{"compound": "Zr2SiGeO8", "space_group": "No. 119", "method": "r2SCAN", "volume per atom [A^3/atom]": 11.4}
{"compound": "MgSnS3", "space_group": "No. 62", "method": "r2SCAN", "volume per atom [A^3/atom]": 20.6}
{"compound": "Al2Ga2Sb3P", "space_group": "Cmm2", "method": "r2SCAN+rVV10", "volume per atom [A^3/atom]": 26.5}
{"compound": "Tl2ZnF4", "space_group": "No. 139", "method": "PBEsol", "volume per atom [A^3/atom]": 16.6}
{"compound": "LuNa2GaS4", "space_group": "No. 82", "method": "PET-OMat-S (machine-learned potential)", "volume per atom [A^3/atom]": 26.5}
{"compound": "Ca5Au2O8", "space_group": "No. 139", "method": "PBEsol", "volume per atom [A^3/atom]": 12.9}
{"compound": "2H-YCuO2", "space_group": "P63/mmc", "method": "PET-OMAD-S+D3(BJ) (machine-learned potential)", "volume per atom [A^3/atom]": 14.8}
{"compound": "VPd2", "space_group": "No. 71", "system": "uniaxially strained by -0.8% along [001]", "method": "r2SCAN", "volume per atom [A^3/atom]": 14.1, "experiment": "unstrained VPd2 (Immm): volume 14.18 Å³/atom (diffraction)"}